First-principles data

Compound; Space group; Theory; Result; measured
orthorhombic ZnBa2S3; Pnma, orthorhombic; HSE06 hybrid DFT; theoretical least direct gap 2.91 eV; band gap 3.18 eV (powder, optical absorption spectrum)
hexagonal BaGeSi3O9; P-6c2, hexagonal; HSE06 hybrid DFT; theoretical least direct gap 6.21 eV; -
Mg8Hg3OsS12; P1; HSE06 hybrid DFT; theoretical least direct gap 1.22 eV; -
Na2HgSnS4; I-4; HSE06 hybrid DFT; theoretical least direct gap 2.57 eV; -
monoclinic InZnAgTe3; Cm, monoclinic; r2SCAN+rVV10; theoretical least direct gap 0.55 eV; -
orthorhombic AgCaPO4; Cmcm, orthorhombic; HSE06 hybrid DFT; "theoretical least direct gap 4.77 eV; theoretical band gap with spin-orbit coupling 3.76 eV"; -
M-type lutetium orthotantalate; -; HSE06 hybrid DFT; "theoretical least direct gap 5.90 eV; theoretical band gap with spin-orbit coupling 5.74 eV"; -
monoclinic Ag8AuB7C32N32; Cm, monoclinic; HSE06 hybrid DFT; theoretical least direct gap 4.23 eV; -
tetragonal ordered CuGa0.5Al0.5Se2; I-4, tetragonal; HSE06 hybrid DFT; "theoretical least direct gap 1.83 eV; theoretical band gap with spin-orbit coupling 1.77 eV"; CuGa0.5Al0.5Se2 (alloy): band gap 2.21 eV (single crystal, 10 K, from A exciton series, wavelength-modulated reflectivity)
orthorhombic dicalcium stannate; Pbam, orthorhombic; HSE06 hybrid DFT; "theoretical least direct gap 4.61 eV; theoretical band gap with spin-orbit coupling 4.55 eV; density 4.79 g/cm³; energy above competing phases -24 meV/atom"; band gap 5.05 eV
monoclinic V2Mn3Ca2Sr7O20; C2/m, monoclinic; r2SCAN+U; theoretical least direct gap 2.54 eV; -
C40 CrSi2; P6222; HSE06 hybrid DFT; theoretical least direct gap 1.61 eV; smallest direct gap 0.67 eV (optical absorption)
triclinic AuAsI; P-1, triclinic; HSE06 hybrid DFT; "theoretical least direct gap 1.62 eV; theoretical band gap with spin-orbit coupling 1.12 eV"; -
triclinic Bi4O7; P-1, triclinic; HSE06 hybrid DFT; "theoretical least direct gap 2.32 eV; theoretical band gap with spin-orbit coupling 2.14 eV"; band gap 1.82 eV (powder, UV-vis diffuse reflectance), band gap 1.89 eV (optical gap quoted from earlier work)
rhombohedral ordered Hg0.5Cd0.5Te; R3m, rhombohedral; HSE06 hybrid DFT; theoretical least direct gap 0.59 eV; -
orthorhombic potassium metatitanate; Cmcm, orthorhombic; HSE06 hybrid DFT; theoretical least direct gap 5.19 eV; -
ZrSnTe4; Cmc21; HSE06 hybrid DFT; theoretical least direct gap 0.70 eV; -
Sr3GaN3; P63/m; HSE06 hybrid DFT; "theoretical least direct gap 1.55 eV; theoretical band gap with spin-orbit coupling 1.44 eV"; -
hexagonal Al4SiC4; P63mc, hexagonal; HSE06 hybrid DFT; "theoretical least direct gap 2.67 eV; density 3.05 g/cm³; energy above competing phases 51 meV/atom"; smallest direct gap 3.2 eV (hexagonal wurtzite-type Al4SiC4, phase modulated spectroscopic ellipsometry), density 3.03 g/cm³ (hexagonal)
orthorhombic SnCaSr; Pnma, orthorhombic; HSE06 hybrid DFT; theoretical least direct gap 0.67 eV; -
tetragonal WNa6N4; P42/nmc, tetragonal; HSE06 hybrid DFT; theoretical least direct gap 2.46 eV; -
orthorhombic AsSeO4F3; P212121, orthorhombic; HSE06+D3; "theoretical least direct gap 4.86 eV; density 3.71 g/cm³; energy above competing phases 62 meV/atom"; -
rhombohedral ordered Hg0.2Cd0.8Se; R3m, rhombohedral; HSE06+D3; "theoretical least direct gap 1.02 eV; theoretical band gap with spin-orbit coupling 0.90 eV; density 6.24 g/cm³; energy above competing phases 1 meV/atom"; -
paraelectric LiNbO3; R-3c; HSE06 hybrid DFT; "theoretical least direct gap 4.05 eV; theoretical band gap with spin-orbit coupling 3.94 eV"; LiNbO3 (R3c): smallest direct gap 4.12 eV (optical absorption), band gap 3.95 eV (optical absorption)